PBEsol gives Sc₃TiN₄ (Pm-3m) a lattice constant a of 4.390 Å, a density of 4.685 g/cm³, a mean distance to the nearest neighbour of 2.195 Å and a mean distance from Ti to its 6 nearest neighbours of 2.195 Å. LDA predicts that titanium dioxide-B has a volume of 11.5 Å³/atom. When TiO2 (P42/mnm) is measured, the volume is 10.41 Å³/atom (diffraction). HSEsol gives 4H-silicon carbide (P6₃mc) a computed widest gap near the Fermi level of 3.116 eV and a computed gap between filled and empty levels of 3.116 eV. As measured, SiC (P63mc) has a band gap of 3.23 eV (4H, approximate). LDA gives an atomically thin sheet of ordered PtSe₁.₅Te₀.₅ (P3m1) (2 layers) (remark: doubtful) a work function of 5.39 eV. HSE06 gives an atomically thin sheet of bulk Janus 3R-MoSSe (1 layer) (remark: doubtful) an electron affinity of 3.64 eV. vdW-DF-cx gives Pb_Bi (site 3 of 5) in Bi₅SbSe₆ (P3m1) (1 in 15) (remark: doubtful: it includes the strain energy of another functional's geometry) a substitution energy of -0.36 eV. PBE gives a (0001) slab of alpha-quartz beryllium fluoride (P3₁21) (7.0 Å film) an electron affinity of 1.95 eV. HSE06@PBE gives a (11-20) slab of rhombohedral germanium selenide (11.7 Å film) a computed smallest direct gap of 1.066 eV. In experiments on bulk GeSe (Pnma), the smallest direct gap is 1.15 eV (single crystal, room-temperature absorption). PBE gives the (001) surface of CeFeNiSi (Cmcm) (6.0 Å film) (remark: doubtful) a surface energy of 1.71 J/m2. PBEsol predicts that the (11-20) surface of TlAlPAs (P3m1) (6.2 Å film) has a computed smallest direct gap of 0.897 eV. PBEsol predicts that P substituting for Te in Sn2S3Te (R-3m) (1 in 4) has a lattice constant a of 7.669 Å, a lattice constant c of 17.62 Å, a mean distance from the doped site to its 3 nearest neighbours of 2.586 Å and a change in volume per atom of -2.171 %. LDA gives a (0001) slab of MoSn₂ (P6₂22) (12.3 Å film) (remark: doubtful: it includes the strain energy of another functional's geometry) a surface energy of 1.41 J/m2.